Task: estimate the PET-MAD-S 1.6 (machine-learned potential) result for Sn$_2$GeC (space group #115).
Answer: ΔH$_f$ 0.6 eV/atom

Q: What does PBEsol give for the titanium vanadium oxide TiVO$_4$ (space group #113) (ε_[110] = +1.5%, uniaxial)?
A: The strain averaged over the two transverse directions is -0.174 %.

Task: estimate the PBE+D3 result for the gallium lutetium oxide Ga$_3$LuO$_6$ (space group #8).
Answer: conduction-band effective mass 0.26 m_0

Q: What does PBE give for intermetallic MgLu$_4$Ni (space group #216)?
A: The cell parameter a is 13.32 angstrom.
Experimentally, it has a = 13.367 Å (X-ray diffraction).